Simulation summary

When NiCu2Zn (space group P4/mmm) is calculated with PBEsol, the unit cell dimension a is 3.541 Å, the cell parameter along the c axis is 3.647 Å, the calculated density is 9.119 g/cm3, the nearest-neighbor distance averaged over all atoms is 2.504 Å, the minimum distance from Ni to its nearest neighbors is 2.504 Å and the d$_{max}$ from Ni to its first coordination shell is 2.542 Å. As measured, it has a = 3.635, c = 3.635 Å.

We ran PBE on RuCo$_{5}$Cu (space group P-6m2) and found that its unit cell dimension a is 2.556 Å, its cell parameter along the c axis is 28.54 Å, its calculated density is 9.450 g/cm3, its nearest-neighbor distance averaged over all atoms is 2.487 Å, its minimum distance from Co to its nearest neighbors is 2.434 Å and its d$_{max}$ from Co to its first coordination shell is 2.572 Å.

We ran PBE+D3(BJ) on VNbS4 (space group P-6m2) and found that its unit cell dimension a is 3.229 Å, its cell parameter along the c axis is 11.71 Å, its calculated density is 4.276 g/cm3 and its nearest-neighbor distance averaged over all atoms is 2.408 Å.

We ran PBE on GdCo5 (space group P6/mmm) (-4.5% uniaxial strain along [0001]) and found that its unit cell dimension a is 5.033 Å, its cell parameter along the c axis is 3.776 Å, its calculated density is 9.059 g/cm3, its nearest-neighbor distance averaged over all atoms is 2.470 Å, its minimum distance from Co to its nearest neighbors is 2.382 Å and its d$_{max}$ from Co to its first coordination shell is 2.516 Å. Measurements on unstrained GdCo5 (CaCu5 type, P6/mmm) find a density of 8.828 g/cm³ (X-ray density). Measurements on unstrained GdCo5 (P6/mmm) find a = 4.975, c = 3.974 Å.

We ran r2SCAN on NbMoN2 (space group P-3m1) (at 15 GPa) and found that its unit cell dimension a is 2.846 Å, its cell parameter along the c axis is 5.698 Å, its calculated density is 9.013 g/cm3, its nearest-neighbor distance averaged over all atoms is 2.166 Å, its minimum distance from Nb to its nearest neighbors is 2.192 Å and its d$_{max}$ from Nb to its first coordination shell is 2.192 Å.

We ran PBEsol on Ir$_{2}$CoAl$_{3}$ (space group C2/m) (-1.2% [010] uniaxial strain) and found that its unit cell dimension a is 12.45 Å, its cell parameter along the b axis is 4.109 Å, its cell parameter along the c axis is 7.276 Å, its calculated density is 11.41 g/cm3, its nearest-neighbor distance averaged over all atoms is 2.513 Å and its minimum distance from Al to its nearest neighbors is 2.490 Å.

We ran r2SCAN on CdSnO3 (space group C2/m) (-2.4% uniaxial strain along [010]) and found that its unit cell dimension a is 12.10 Å, its cell parameter along the b axis is 3.178 Å, its cell parameter along the c axis is 7.373 Å, its calculated density is 6.829 g/cm3, its nearest-neighbor distance averaged over all atoms is 2.057 Å and its minimum distance from Sn to its nearest neighbors is 1.989 Å. Experiment gives unstrained CdSnO3 (perovskite type, Pnma) a density of 7.615 g/cm³ (X-ray cell volume).

When LuGa$_{2}$AlO$_{6}$ (space group Cm) (under biaxial strain of +3% in the (001) plane) is calculated with PBE, the unit cell dimension a is 13.11 Å, the cell parameter along the b axis is 3.253 Å, the cell parameter along the c axis is 5.886 Å, the calculated density is 5.954 g/cm3, the nearest-neighbor distance averaged over all atoms is 1.883 Å and the minimum distance from O to its nearest neighbors is 1.759 Å.

We ran PBEsol on a sheet of HfSSe and found that its unit cell dimension a is 3.649 Å, its cell parameter along the b axis is 6.311 Å, its nearest-neighbor distance averaged over all atoms is 2.561 Å and its thickness excluding van der Waals radii is 3.204 Å.

We ran PBE on TiWAl6 (space group P4/mmm) and found that its unit cell dimension a is 3.820 Å, its cell parameter along the c axis is 8.461 Å, its calculated density is 5.294 g/cm3, its nearest-neighbor distance averaged over all atoms is 2.701 Å, its minimum distance from Ti to its nearest neighbors is 2.701 Å and its d$_{max}$ from Ti to its first coordination shell is 2.847 Å.

When Ti$_{3}$V$_{2}$N$_{5}$ (space group R-3m) (pressure: 20 GPa) is calculated with r2SCAN, the unit cell dimension a is 2.909 Å, the cell parameter along the c axis is 35.44 Å, the calculated density is 6.053 g/cm3, the nearest-neighbor distance averaged over all atoms is 2.047 Å, the minimum distance from N to its nearest neighbors is 2.036 Å and the d$_{max}$ from N to its first coordination shell is 2.077 Å.

We ran r2SCAN on TaNbO$_{5}$ (space group Cm) (under biaxial strain of -0.75% in the (001) plane) and found that its unit cell dimension a is 8.314 Å, its cell parameter along the b axis is 6.758 Å, its cell parameter along the c axis is 5.490 Å, its calculated density is 4.860 g/cm3, its nearest-neighbor distance averaged over all atoms is 1.856 Å and its minimum distance from Ta to its nearest neighbors is 1.829 Å.

We ran PBEsol on Li2PdIn (space group F-43m) and found that its unit cell dimension a is 6.305 Å, its calculated density is 6.231 g/cm3, its nearest-neighbor distance averaged over all atoms is 2.730 Å, its minimum distance from Pd to its nearest neighbors is 2.730 Å and its d$_{max}$ from Pd to its first coordination shell is 2.730 Å.

We ran PBE on Ti$_{2}$AlN (space group P6$_{3}$/mmc) (under biaxial strain of -1.6% in the (0001) plane) and found that its unit cell dimension a is 2.947 Å, its cell parameter along the c axis is 13.77 Å, its calculated density is 4.384 g/cm3, its nearest-neighbor distance averaged over all atoms is 2.260 Å, its minimum distance from N to its nearest neighbors is 2.070 Å and its d$_{max}$ from N to its first coordination shell is 2.070 Å. Measurements on unstrained Ti2AlN (P63/mmc) find a = 2.99, c = 13.61 Å and a density of 4.31 g/cm³ (ceramic).

When ScInGa2N4 (space group Pm) is calculated with PBE, the unit cell dimension a is 5.373 Å, the cell parameter along the b axis is 3.370 Å, the cell parameter along the c axis is 5.934 Å, the calculated density is 5.490 g/cm3, the nearest-neighbor distance averaged over all atoms is 2.009 Å and the conventional unit cell angle β is 90.10 deg.

When Mn$_{5}$SbFe$_{2}$O$_{12}$ (space group Cm) is calculated with PBE+U, the unit cell dimension a is 10.75 Å, the cell parameter along the b axis is 7.554 Å, the cell parameter along the c axis is 7.452 Å and the conventional unit cell angle β is 133.8 deg.